Formula; Symmetry; Case; Theory; Remark; Result; measured
Fe2Mn3Pt; P-3m1; -3.6% biaxial strain in the (0001) plane, other dimensions held; PET-OMat-S (machine-learned potential); -; "energy relative to the unstrained cell 53.18 meV/atom; mean in-plane stress, positive in tension -19.44 GPa"; -
B2GaNP2; P3m1; on the lattice of GaB2NAs2; r²SCAN; -; bulk modulus 105 GPa; -
Al3Fe5; Cmmm; +0.75% uniaxial strain along [001]; PBEsol; -; theoretical band gap 0.0 eV; -
Mo4V3; R-3; -; PBEsol; -; volume 14 Å³ per atom; -
ClFPb; -; isolated sheet; HSE03; -; ionization potential 7.9 eV; -
AlCoTi; P-62m; -; WC; -; "density of states within about 0.2 eV of the Fermi level 0.502 states/eV per atom; spin polarisation near the Fermi level 12.87 %; largest spin moment on one atom 0.158 μB"; -
imiterite (Ag2HgS2); P21/c; -; r²SCANh; -; theoretical smallest direct gap 1.478 eV; -
SSeU; Pnma; +0.5% uniaxial strain along [100]; r²SCAN; -; "density of states within about 0.4 eV of the Fermi level 0.481 states/eV per atom; spin polarisation near the Fermi level 95.41 %; largest spin moment on one atom 1.926 μB"; -
CuFeGa2Ir2Ti2; I-4; -; r²SCAN; doubtful: it includes the strain energy of another functional's geometry; formation energy -0.6 eV per atom; -
Al3CeCo2; P6/mmm; -; SevenNet-0 (machine-learned potential); -; volume 16 Å³ per atom; -
AuPbY; P63/mmc; on the lattice of YCuPb; LDA; -; theoretical band gap 0.0 eV; -
C2H6Zn; P21/c; at 1 GPa; LDA; doubtful; hole mass (harmonic mean over directions) 1.832 m_e; -
AlCoNiTi; F-43m; -; PBEsol; -; "lattice constant a 5.798 Å; density 6.560 g/cm³; mean distance to the nearest neighbour 2.510 Å"; -
ordered PbTe0.5Se0.5; P4/mmm; -; EV93; doubtful; mean Fermi velocity 3.548 10⁵ m/s; -
Ir; -; -; r²SCAN-L; -; volume 15 Å³ per atom; volume 14.15 Å³/atom (diffraction)
Pd2CuAuZn; Cmcm; -; r²SCAN; -; density of states within about 0.2 eV of the Fermi level 0.280 states/eV per atom; -